LiZn in #65 | MACE-MPA-0 (machine-learned potential) | volume: 15.2 Å³ per atom [experiment: LiZn (Fd-3m): volume = 15.14 Å³/atom (diffraction)]
C₂N₂Se₂Sr in #15 | optB88-vdW | computed band gap: 3.32 eV
AlGa₂N₃ in #8 | PBEsol | formation energy: -0.91 eV per atom
NiPt₂Si₄Zr in #6, under uniaxial strain of -1.2% in the [001] direction | PBE | density of states within about 0.2 eV of the Fermi level: 0.542 states/eV per atom | energy relative to the unstrained cell: 0.465 meV/atom | uniaxial stress, positive in tension: -0.924 GPa
La₂NiO₄ in #69, +4.5% [110]/[001] shear strain | PBE | net magnetic moment: 0.00 μB per atom
AgMo in #65, (100)-plane biaxial strain: -1.6% | PBEsol | density of states within about 0.2 eV of the Fermi level: 0.663 states/eV per atom | mean Fermi velocity: 5.962 10⁵ m/s | mean in-plane stress, positive in tension: -0.559 GPa
HgLiSb₂Sn in #115 | WC | lowest optical phonon at the zone centre (negative if imaginary): 31.76 cm⁻¹
CdHfMoO₆ in #149 | vdW-DF-C09 | elastic Debye temperature: 392.7 K
Ga3AlPAs3 in Cm | PBE | lattice constant a: 13.33 Å | lattice constant b: 4.021 Å | lattice constant c: 6.963 Å | density: 4.445 g/cm³ | mean distance to the nearest neighbour: 2.437 Å | β of the conventional cell: 100.0 °
F₂Sn in #225 | AM05 | volume: 16.5 Å³ per atom [experiment: F2Sn (P212121): volume = 18.11 Å³/atom (diffraction)]
HfO₄Zr in #59 | HSE06@PBE | computed smallest direct gap: 6.261 eV
CuAu-type As₂GaIn | PBEsol | lowest optical phonon at the zone centre (negative if imaginary): 57.74 cm⁻¹